DFT results

With r²SCAN, we obtain for Sn substituting for In in Sc3InN4 (space group C2/m) (1 in 4) a calculated widest gap near the Fermi level of 1.208 eV and a calculated gap between filled and empty levels of 0.000 eV.
With PBE, we obtain for Al substituting for Cd (site 2 of 3) in Cd5ZnSe6 (space group R3) (1 in 10) a calculated widest gap near the Fermi level of 0.615 eV and a calculated gap between filled and empty levels of 0.000 eV.
Calculations on Ge4CoSi11 (space group Cm) (middle pair) with HSE03 yield a calculated widest gap near the Fermi level of 0.436 eV and a calculated gap between filled and empty levels of 0.436 eV.
With PBEsol, we obtain for the Al_{Cd} defect in CdMgS2 (space group P3m1, No. 156) (1 of 9 replaced) a calculated widest gap near the Fermi level of 1.918 eV and a calculated gap between filled and empty levels of 0.000 eV.
With LDA, we obtain for GaSc2N3 (space group P-3m1, No. 164) a calculated widest gap near the Fermi level of 0.717 eV and a calculated gap between filled and empty levels of 0.717 eV.
Calculations on the C_{N} defect (site 4 of 4) in alpha-germanium nitride (1 of 16 replaced) with LDA (remark: doubtful) yield a calculated widest gap near the Fermi level of 1.141 eV.
Calculations on the C_{P} defect (site 4 of 6) in InGaP2 (space group Pm, No. 6) (1 of 12 replaced) with PBEsol yield a calculated widest gap near the Fermi level of 0.796 eV and a calculated gap between filled and empty levels of 0.000 eV. As measured, undoped InGaP2 (phase not stated) has a band gap of 1.8 eV.
Calculations on the v_{Hf}^0 defect in hafnium titanate (space group Pmc21, No. 26) (periodic cell with 24 atoms) with HSE06 yield a calculated widest gap near the Fermi level of 3.744 eV and a calculated gap between filled and empty levels of 0.121 eV. Experiment gives HfTiO4 (orthorhombic, Pbcn) an optical gap of 3.42 eV (film, as deposited, indirect allowed transition, XPS Hf:Ti 0.48:0.52, optical absorption).
Calculations on the Mn_{Li} defect in lithium hydride (space group I4/mmm, No. 139) (doped at 1 in 27, biaxially strained by -1% in the (001) plane) with HSE06 (remark: doubtful) yield a calculated widest gap near the Fermi level of 2.261 eV.
Calculations on the v_{P}^0 defect (next to 2 Al and 2 Ga) in GaAl3P3As (space group Cm, No. 8) (biaxial ε∥ = -1%, (001) plane in the ordered lattice's basis, cell size 32 atoms) with HSE06 (remark: doubtful: the moment doesn't fit the electron count, so bands are partly filled on this k-mesh) yield a calculated widest gap near the Fermi level of 0.948 eV, a calculated gap between filled and empty levels of 0.000 eV, a net spin moment of the cell of 0.500 μB and a largest spin moment on one atom of 0.082 μB.
Calculations on a neutral Li interstitial in chalcopyrite CuGaTe2 (space group I-42d) (32-atom cell) with RPBE yield a calculated widest gap near the Fermi level of 0.380 eV and a calculated gap between filled and empty levels of 0.000 eV. In experiments on undoped CuGaTe2 (chalcopyrite, I-42d), the band gap is 1.23 eV.
With PBEsol+D3(BJ), we obtain for the Ga_{Si} defect in PbSi2C3 (space group Imm2, No. 44) (1 of 10 replaced) a calculated widest gap near the Fermi level of 0.747 eV and a calculated gap between filled and empty levels of 0.000 eV.
Calculations on Hf3ZrO8 (space group Amm2, No. 38) with HSE06@PBE yield a calculated widest gap near the Fermi level of 6.383 eV and a calculated gap between filled and empty levels of 6.383 eV.
Calculations on Te substituting for Cl in TlCl (space group Cmcm) (1 in 12) with r²SCAN yield a calculated widest gap near the Fermi level of 1.877 eV and a calculated gap between filled and empty levels of 0.208 eV. In experiments on undoped TlCl (CsCl structure, Pm-3m), the band gap is 3.25 eV (4.2 K, indirect, X6+ to R6-).
Calculations on the v_{O}^0 defect in α-quartz silica (space group P3221, No. 154) (periodic cell with 27 atoms) with PBE0@PBE yield a calculated widest gap near the Fermi level of 7.874 eV and a calculated gap between filled and empty levels of 7.874 eV. When undoped SiO2 (quartz, P3121) is measured, the band gap is 9.0 eV (approximate).
Calculations on Ga3Al5As8 (space group P3m1, No. 156) with HSE06@PBE yield a calculated widest gap near the Fermi level of 1.558 eV and a calculated gap between filled and empty levels of 1.558 eV.
With PBEsol, we obtain for Tl3AsSe2S (space group Cm, No. 8) a calculated widest gap near the Fermi level of 0.657 eV and a calculated gap between filled and empty levels of 0.657 eV.
Calculations on Hf2SSe3 (space group P3m1) with PBE yield a calculated widest gap near the Fermi level of 0.422 eV and a calculated gap between filled and empty levels of 0.422 eV. As measured, Hf2SSe3 (alloy, P-3m1) has a band gap of 1.35 eV (300 K, optical absorption edge).
Calculations on the v_{Ge}^0 defect (site 2 of 2) in GeSi2N4 (space group Pm, No. 6) (periodic cell with 28 atoms) with HSE06 yield a calculated widest gap near the Fermi level of 3.199 eV, a calculated gap between filled and empty levels of 0.000 eV, a net spin moment of the cell of 4 μB and a largest spin moment on one atom of 0.790 μB.
With HSE06@PBE, we obtain for LiAgTaNbO6 (space group C2, No. 5) a calculated widest gap near the Fermi level of 4.335 eV and a calculated gap between filled and empty levels of 4.335 eV.
With rVV10, we obtain for the v_{Te}^0 defect (site 1 of 4) in WMo3Te8 (space group P-6m2, No. 187) (periodic cell with 36 atoms) a calculated widest gap near the Fermi level of 0.385 eV and a calculated gap between filled and empty levels of 0.385 eV.
With HSE06@PBE, we obtain for the Ge_{Mg}^0 defect (site 1 of 2) in Mg2GeSiO6 (space group R3, No. 146) (periodic cell with 40 atoms) a calculated widest gap near the Fermi level of 3.747 eV and a calculated gap between filled and empty levels of 3.747 eV.
With mBJ, we obtain for Sn4S5Se3 (space group R3m, No. 160) a calculated widest gap near the Fermi level of 1.359 eV and a calculated gap between filled and empty levels of 1.359 eV. Experimentally, SnS1.25Se0.75 (alloy, P-3m1) has an optical gap of 1.71 eV (300 K, piezoreflectance).
Calculations on HfSi3O8 (space group C2) with HSE06@PBE yield a calculated widest gap near the Fermi level of 6.888 eV and a calculated gap between filled and empty levels of 6.888 eV.